With rev-vdW-DF2, we obtain for Ga2AlP3 in P3m1 a calculated energy band gap of 1.65 eV.

Calculations on ZrSn3S7Te in R3m with PBE (remark: doubtful: the gap is so narrow that the bands may be inverted) yield a hole effective mass m_h* harmonically averaged over directions of 0.932 mₑ.

Calculations on half-Heusler YNiBi in F-43m (-3% biaxial strain in the (001) plane) with r²SCAN+rVV10 (remark: without LO-TO splitting) yield a highest Γ-point phonon frequency of 206 cm⁻¹.

Calculations on NiIr in Pm-3m (at 1.5 GPa) with r²SCAN yield a calculated energy band gap of 0.00 eV.

Calculations on In3Te4 in Fd-3m with MACE-MPA-0 (machine-learned potential) yield an isotropic aggregate V_P of 2.986 km s⁻¹, a transverse elastic wave velocity in the polycrystal of 1.272 km s⁻¹ and a Debye temperature Θ_D from the average sound velocity of 131.1 K.

Calculations on K2NaCl3 in P-3m1 with PBEsol yield a frequency of the lowest Γ-point optical mode (negative values denote imaginary frequencies) of 76.51 cm⁻¹, an orientationally averaged electronic relative permittivity ε_r,∞ of 2.457, an isotropically averaged refractive index n(λ → ∞) of 1.567 and a linear birefringence (e-ray index minus o-ray index) of 0.006.

Calculations on Zn4CuGaO6 in P2/m with PBEsol yield a calculated energy band gap of 0.00 eV.

With BLYP, we obtain for Ta3AlC4 in Cmmm an electronic DOS in a window of about ±0.2 eV centered on the Fermi energy of 0.301 states/eV per atom.

Calculations on SiO2 in I4_1/amd with PBEsol yield a calculated energy band gap of 6.03 eV. Experiment gives SiO2 (α-quartz, P3121) a band gap of 8.9 eV.

With PBE, we obtain for LiCuO in Cmme an electron band mass of 0.53 mₑ.

Calculations on ZrWMo4N6 in P3m1 (at 4 GPa) with PBEsol yield an electronic DOS in a window of about ±0.4 eV centered on the Fermi energy of 0.407 states/eV per atom.

Calculations on BaPd2CSe in P4mm with PBEsol yield a lattice constant a of 3.865 Å, a lattice constant c of 6.320 Å, a ρ of 7.759 g/cm3 and a nearest-neighbor distance averaged over all atoms of 2.463 Å.

Calculations on Mn2AlC2 in Cmmm with LDA yield an electronic DOS in a window of about ±0.2 eV centered on the Fermi energy of 0.750 states/eV per atom and a highest spin moment of any atom of 0.001 μB.

Calculations on MnGeS2 in Pmmm with WC yield a net magnetic moment μ of 0.00 μB/atom.

With HSE06@PBE, we obtain for ZrSi2O6 in C222 a calculated lowest direct bandgap of 6.959 eV.

With PBE, we obtain for NbMo3N4 in C2/m (-0.5% biaxial strain in the (010) plane) an electronic DOS in a window of about ±0.4 eV centered on the Fermi energy of 0.447 states/eV per atom, an energy difference ΔE with respect to the unstrained lattice of 1.103 meV/atom and an average in-plane stress (tensile positive) of -3.429 GPa.

Calculations on hexagonal H2CdO2 with PET-OMAD-S+D3(BJ) (machine-learned potential) yield a frequency of the lowest Γ-point optical mode (negative values denote imaginary frequencies) of 242.4 cm⁻¹.

With AM05, we obtain for antifluorite Mg2Ge (on the lattice of Mg2Si) (remark: without LO-TO splitting) a highest Γ-point phonon frequency of 282 cm⁻¹.

With RPBE, we obtain for a two-dimensional (2D) nanosheet of MgPbO2 (-1.5% biaxial strain in its plane) (remark: doubtful) an IP of 4.04 eV.

With PBE, we obtain for D022 TiAl3 a formation energy of -0.40 eV per atom. Experimentally, it has a formation enthalpy of -34 kcal/mol, or -0.369 eV/atom.

With PBE+D3(BJ), we obtain for MgZrO3 in P4mm a ρ of 3.808 g/cm3, a nearest-neighbor distance averaged over all atoms of 2.010 Å, a lattice constant a of 3.896 Å and an average distance from the Zr site to its 5 nearest neighbors of 2.035 Å.

With PET-OMat-S (machine-learned potential), we obtain for L10 AuCu (+1% biaxial strain in the (001) plane) (remark: doubtful: it relaxed to a cell whose proportions differ from the given one's by over 8%; without LO-TO splitting) a highest Γ-point phonon frequency of 186 cm⁻¹.

Calculations on Ag2TaNbO6 in R3 (+3.6% biaxial strain in the (0001) plane, other dimensions held) with PET-MAD-S 1.6 (machine-learned potential) yield an energy difference ΔE with respect to the unstrained lattice of 29.89 meV/atom and an average in-plane stress (tensile positive) of 9.879 GPa.

Calculations on InGa4BN6 in Cm with PBEsol yield a V/N of 11.0 Å³ per atom.

With LDA, we obtain for HgTi3 in Pm-3m a lattice constant a of 4.037 Å, a ρ of 8.688 g/cm3 and a nearest-neighbor distance averaged over all atoms of 2.854 Å. Experimentally, it has a = 4.165 Å (Cu3Au type, high-temperature form).

With PBE, we obtain for KLiTa2O6 in R3 (+2.4% biaxial strain in the (0001) plane) a lattice constant a of 5.769 Å, a lattice constant c of 13.85 Å, a ρ of 6.288 g/cm3, a nearest-neighbor distance averaged over all atoms of 2.032 Å, a shortest K nearest-neighbour distance of 2.757 Å and a largest K–ligand distance in the first coordination shell of 2.938 Å.

Calculations on Au5Sn in R32 with PW91 yield an electronic DOS in a window of about ±0.2 eV centered on the Fermi energy of 0.290 states/eV per atom.

With MACE-MPA-0 (machine-learned potential), we obtain for Pb4Se3S in Pm-3m an isotropic aggregate V_P of 3.118 km s⁻¹, a transverse elastic wave velocity in the polycrystal of 1.701 km s⁻¹ and a Debye temperature Θ_D from the average sound velocity of 182.7 K.

With PBE+D3, we obtain for Cd2SeTe in P3m1 (+1.6% biaxial strain in the (0001) plane) a calculated lowest direct bandgap of 0.234 eV.

With rev-vdW-DF2, we obtain for YScInN3 in I4mm (-1% biaxial strain in the (100) plane) a hole effective mass m_h* harmonically averaged over directions of 0.397 mₑ.

With LDA, we obtain for GaInAsSb in R3m a compression modulus of 57 GPa.

With PBEsol, we obtain for NiO in R-3m (-1.5% uniaxial strain along [11-20]) a V/N of 8.7 Å³ per atom. As measured, unstrained NiO (Fm-3m) has a volume of 9.08 Å³/atom (diffraction).